crystal; space group; case; method; remark; result; observed
anatase-type zirconia; -; -; GGA-PBE; -; volume per atom 14.6 Å3/atom; ZrO2 (P21/c): volume 11.88 Å³/atom (diffraction)
Bi2SeTe2; -; ultrathin sheet, 180°-twisted bilayer, Te-on-Se stacking; revPBE+D3(BJ); doubtful; EA 4.90 eV; -
Co2PtCu; P2/m; -; GGA-PBE; -; "DOS within ~0.4 eV of EF 1.168 states/eV per atom; DOS spin polarization near EF -65.47 %; highest spin magnetic moment among all atomic sites 1.831 Bohr magnetons"; -
TiRuPtCu; Pmmm; -; MS2; -; theoretical band gap 0.00 eV; -
K2TlInO2Se2; Pmm2; m/n superlattice, m = 1, n = 1; PBE+D3; -; theoretical band gap 0.00 eV; -
indium monotelluride (InTe); -; ultrathin sheet; r2SCAN+rVV10; -; ionization potential 5.73 eV; -
Ag2YInTe4; I-4; m/n superlattice, m = 1, n = 1; GGA-PBE; -; volume per atom 37.1 Å3/atom; -
BaSrHfSnO6; F-43m; m/n superlattice, m = 1, n = 1; PBE0@PBE; -; theoretical band gap 6.57 eV; -
ZrSSe; -; ultrathin sheet, 180°-twisted bilayer, S-on-Zr stacking; PBE+D3(BJ); doubtful; EA 5.27 eV; -
Sn2SiGe; P2/m; m/n superlattice, m = 1, n = 1; SCAN; doubtful: it includes the strain energy of another functional's geometry; formation energy 0.20 eV atom⁻¹; -
HfTiNb2N4; P2/m; -; RPBE; -; DOS within ~0.4 eV of EF 0.413 states/eV per atom; -
Ag2Ga2SeSTe2; P3m1; 1 + 1 superlattice; GGA-PBE; -; DOS within ~0.4 eV of EF 0.369 states/eV per atom; -
Hf2S2TeSe; P2/m; m/n superlattice, m = 2, n = 2; r2SCAN+D3(BJ); -; formation energy -1.56 eV atom⁻¹; -
Fe4CoCuNi2; P4/mmm; m/n superlattice, m = 2, n = 2; GGA-PBE; -; volume per atom 11.5 Å3/atom; -
Hf3CN; R-3; -; GGA-PBEsol; -; DOS within ~0.4 eV of EF 0.542 states/eV per atom; -
GaAlNAs; P3m1; -; GGA-PBEsol; -; "a-axis length 3.566 Å; cell length c 5.990 Å; density 4.674 g/cc; mean nearest-neighbour distance 2.060 Å; mean Ga–neighbor distance (3 nearest neighbors) 2.125 Å"; -
alpha-germanium telluride; -; -; PBEsol+SOC; -; theoretical band gap 0.29 eV; optical gap 0.8 eV (crystalline, approximate absorption edge, probably Burstein-shifted above the true gap)
InSe; -; sheet, two layers, parallel, Se over a hollow; PBE+D4; -; interlayer binding energy of the bilayer 0.305 J/m^2; -
cubic SrZrO3; Pm-3m; -; GW (G₀W₀@PBE); -; theoretical band gap 4.97 eV; -
HgZnSeTe; Pmm2; -; GGA-PBE; -; volume per atom 30.0 Å3/atom; -
BiSbSe2Te; -; ultrathin sheet, bilayer, parallel stacking, Se over Te; revPBE+D3(BJ); -; ionization potential 5.13 eV; -
MoSTe; -; sheet, two layers, parallel, S over Mo; optB88-vdW; -; interlayer binding energy of the bilayer 0.479 J/m^2; -
Cd2AsBr; -; ultrathin sheet; PBE+D3(BJ); -; "a-axis length 4.459 Å; mean nearest-neighbour distance 2.646 Å; out-of-plane distance between the outermost atoms 3.854 Å"; -
Ca3La3Pb2; R-3m; m/n superlattice, m = 2, n = 2; AM05; -; DOS within ~0.4 eV of EF 0.832 states/eV per atom; -